Simulation summary

PdCd3 in Pm-3m; PET-MAD-S 1.6 (machine-learned potential); mean atomic volume 18.6 Å3/atom
Cd₃Be₃SSe₅ in P3m1, under biaxial strain of -4.5% in the (0001) plane; PBE; reciprocal of the direction-averaged inverse hole effective mass 0.306 mₑ; strain energy 30.69 meV atom⁻¹; average in-plane normal stress (+ tensile, − compressive) -5.191 GPa
MoSeTe in P6₃mc, under biaxial strain of -1.6% in the (0001) plane; PBE+D3(BJ); computed electronic band gap 0.61 eV
spinel Co₃O₄, uniaxially strained by +1.5% along [001]; PBE (remark: doubtful); computed electronic band gap 0.00 eV
In7P2As5 in R3m; GFN1-xTB (tight binding); wavenumber of the lowest-lying optical phonon at the Brillouin zone centre (negative if imaginary) 11.81 cm⁻¹
Ge₂Al₂Te₅ in P-3m1; PET-OMat-S (machine-learned potential) (remark: doubtful: it includes the strain energy of another functional's geometry); ΔHf -0.23 eV atom⁻¹
NaLiSn₄O₆ in P-3m1; MACE-MPA-0 (machine-learned potential); elastic tensor component C11 130.7 GPa; elastic tensor component C12 61.54 GPa; elastic tensor component C13 6.08 GPa; elastic tensor component C33 16.28 GPa; elastic tensor component C44 -2.55 GPa
TaSiCSn in Pmm2, under 10 GPa; r2SCAN; mean atomic volume 15.8 Å3/atom
Ruddlesden–Popper Li₂SrNb₂O₇ in I4/mmm, (001) biaxial strain, ε∥ = +2%, ε⊥ = 0; PBE; nearest-neighbor distance averaged over all atoms 2.066 Å; minimum first-shell distance around Nb 1.880 Å; longest Nb–neighbour distance in the first coordination sphere 2.092 Å
CoPdSi₄ in R-3m, uniaxially strained by -1% along [0001]; PBEsol; mean atomic volume 14.0 Å3/atom
MnB₄ in Immm, FM spin arrangement; LDA; computed electronic band gap 0.00 eV
C15 MgZn2 in Fd-3m, -3% biaxial strain in the (001) plane, other dimensions held; PBE; DOS near EF (about ±0.2 eV) 0.223 states/eV per atom; average in-plane normal stress (+ tensile, − compressive) -6.699 GPa
K₂NiF₆ in Fm-3m, at the lattice parameters of Rb₂NiF₆; PW91; computed electronic band gap 1.61 eV
Y₂FeAlO₆ in Fm-3m, under 10 GPa; SevenNet-l3i5 (machine-learned potential); mean atomic volume 10.4 Å3/atom
L12 CuNi₃, under 2 GPa; EAM (force field); wavenumber of the lowest-lying optical phonon at the Brillouin zone centre (negative if imaginary) 207.2 cm⁻¹
berlinite-type GaPO₄; PBEsol; mean atomic volume 13.0 Å3/atom; vs measured: volume = 12.74 Å³/atom (293 K, diffraction)
TiTaSiGe in Pmmn; MACE-MPA-0 (machine-learned potential); mean atomic volume 15.9 Å3/atom
MgCl₂ in P4₂/mnm; MACE-MPA-0 (machine-learned potential); mean atomic volume 22.5 Å3/atom; vs measured: MgCl2 (P-3m1): volume = 22.68 Å³/atom (diffraction)
YPt₂Si₂ in I4/mmm; PBE; ΔHf -1.03 eV atom⁻¹
CdZnSSe in P3m1; PBE; reciprocal of the direction-averaged inverse hole effective mass 0.305 mₑ
AuCrO₂ in R-3m; SevenNet-l3i5 (machine-learned potential) (remark: not the ground state); mean atomic volume 12.7 Å3/atom
CoPd in Pmmn; MEAM (force field) (remark: doubtful: it relaxed to a cell whose proportions differ from the given one's by over 8%); mean atomic volume 13.0 Å3/atom
Co2PtNi in Cmmm; EAM (force field); polycrystalline shear modulus in the Voigt-Reuss-Hill approximation 60.54 GPa; E_Hill 164.6 GPa; Poisson's ratio (Voigt–Reuss–Hill average) 0.360; polycrystalline longitudinal sound velocity 4.587 km s⁻¹; shear sound speed (polycrystalline) 2.148 km s⁻¹; θD from elastic constants 316.6 K
Ti2VMoN4 in Cm, +1.2% biaxial strain in the (010) plane; PET-MAD-S 1.6 (machine-learned potential); mean atomic volume 9.6 Å3/atom